formula; space group; case; experimental value; theory; remark; result
ordered Hf0.8Zr0.2Se2; C2/m, monoclinic; -; -; vdW-DF-C09; doubtful: it includes the strain energy of another functional's geometry; formation energy -1.4 eV per atom
Al6VGaO12; R3; -; -; SevenNet-l3i5 (machine-learned potential); -; "shear modulus (Hill average) 111.6 GPa; Young's modulus (Hill average) 287.6 GPa; highest zone-centre vibration of the computed cell 744.2 cm⁻¹; energy of mixing from Al3GaO6 and Al3VO6 in the R-3 structure 6.316 meV/atom; Poisson's ratio (Hill average) 0.288; longitudinal speed of sound in a polycrystal 9.351 km/s"
TaNbP2; Pc; -; -; PET-OMAD-S (machine-learned potential); -; volume 16 Å³ per atom
ordered Ga0.8Al0.2As(010) surface; Cm, monoclinic; 6.0 Å film; Ga0.8Al0.2As (alloy, F-43m): band gap 1.76 eV (film, low temperature, -400 mV bias, photocurrent onset); HSE06@PBE; -; theoretical smallest direct gap 1.316 eV
ZrSiS (zirconium silicon sulfide); P4/nmm, tetragonal; neutral S vacancy, 24-atom cell, from the pure elements; -; r2SCAN meta-GGA; -; formation energy 3.8 eV
Bi4S3Te3; -; As substituting for S (3-fold site) in a sheet, 1 in 6; -; DFT (PBE); doubtful; net spin moment of the cell 0.971 μB
Pb2Si4C5Ge; Cm; -; -; r2SCAN meta-GGA; -; "density 6.447 g/cm³; mean distance to the nearest neighbour 1.991 Å; lattice constant a 17.50 Å; lattice constant b 3.375 Å; lattice constant c 6.092 Å; β of the conventional cell 109.2 °"
zincblende gallium antimonide; -; -; shear modulus 34.2 GPa (isotropic average of measured elastic constants), Young's modulus 85 GPa (polycrystal, 298 K), C11 88.34 GPa (cubic), C12 40.33 GPa (298 K, ultrasonic wave velocities), C44 43.24 GPa (single crystal, 293 K, ultrasonic), Poisson's ratio 0.3 (sphalerite); PET-OMat-S (machine-learned potential); -; "shear modulus (Hill average) 30.28 GPa; Young's modulus (Hill average) 74.37 GPa; elastic constant C11 74.32 GPa; elastic constant C12 31.19 GPa; elastic constant C44 38.02 GPa; Poisson's ratio (Hill average) 0.228"
ordered AlP0.6As0.4(11-20) surface; R3m, rhombohedral; 3.9 Å film; -; DFT (PBE); -; ionization energy 5.9 eV
In2Ga4ScAlO12; P1, triclinic; -; -; DFT (PBE); -; electron effective mass 0.26 electron masses
lacunar spinel GaTa4Se8(001) surface; -; 10.3 Å film; -; r2SCAN meta-GGA; doubtful: it includes the strain energy of another functional's geometry; surface energy 0.3 J/m²
SnGe; P63mc; (11-20) surface, 6.5 Å film, hydrogen-capped; -; PW91; -; electron affinity 3.6 eV